DFT results

Calculations on Pt5InSi (platinum indium silicide) (space group P4/mmm, tetragonal) with r2SCAN meta-GGA yield an E_f of -0.60 eV atom⁻¹.

With SOGGA11, we obtain for SrCa2In2As4 (strontium calcium indium arsenide) (space group C2/m, monoclinic) an E_f of -0.88 eV atom⁻¹.

With r2SCAN meta-GGA, we obtain for ordered CaSn0.5Ge0.5P2 (space group I-4, tetragonal) an average electron effective mass of 1.19 m₀.

Calculations on ordered In0.4Al0.6As0.2P0.8 (space group R3m, rhombohedral) with HISS yield a calculated smallest valence-to-conduction band gap at the same k-point of 2.960 eV and a hole effective mass mh* harmonically averaged over directions of 0.307 m₀.

With HSE06 hybrid DFT, we obtain for LiNbCu4 (space group F-43m) (remark: without LO-TO splitting) a highest phonon wavenumber at q = 0 (without LO–TO splitting) of 363 cm^-1.

Calculations on the Nb-Pd-Ga compound NbPdGa (space group P-6m2, hexagonal) with r2SCAN meta-GGA yield a resistivity–mean free path product in the basal plane of 25.42 10⁻¹⁶ Ω m² and a ρ0λ along c of 11.79 10⁻¹⁶ Ω m².

With DFT (PBEsol), we obtain for B19 TiAu (space group Pmma, orthorhombic) an electronic density of states near the Fermi level (within about 0.2 eV) of 0.975 states/eV per atom, an average band velocity magnitude at EF of 3.153 10⁵ m/s, a spin polarisation near the Fermi level of 7.69 % and a maximum site-projected spin moment of 0.452 Bohr magnetons. When TiAu (Pmma) is measured, the ordered moment is 0.15 μB (orthorhombic Pmma, for Ti, neutron diffraction).

Calculations on Ru3Pt (space group Pm-3m) (on the lattice of Fe3Pt) with r2SCAN+SOC yield an electronic density of states near the Fermi level (within about 0.2 eV) of 0.894 states/eV per atom.

With WC, we obtain for cubic rhenium trioxide (+1% strain applied along the [111] axis) an electronic density of states near the Fermi level (within about 0.2 eV) of 0.221 states/eV per atom, an average band velocity magnitude at EF of 8.666 10⁵ m/s, an elastic strain energy of 0.806 meV atom⁻¹ and a σ (uniaxial, tension positive) of 1.937 GPa.

With HSE06+D3, we obtain for zirconium tetrachloride (ZrCl4) (space group I-42m, tetragonal) (under 8 GPa pressure) a calculated smallest valence-to-conduction band gap at the same k-point of 5.163 eV.

With HSE03, we obtain for the Ca-Cu-In compound CaCu4In (space group F-43m, cubic) a calculated band gap of 0.00 eV.

With r2SCAN meta-GGA, we obtain for Mn4GaAl (space group Cmmm) (-1.2% biaxial strain in the (001) plane) an electronic density of states near the Fermi level (within about 0.2 eV) of 0.976 states/eV per atom, an elastic strain energy of 4.709 meV atom⁻¹ and a mean in-plane stress σ∥ (positive = tensile) of -5.866 GPa.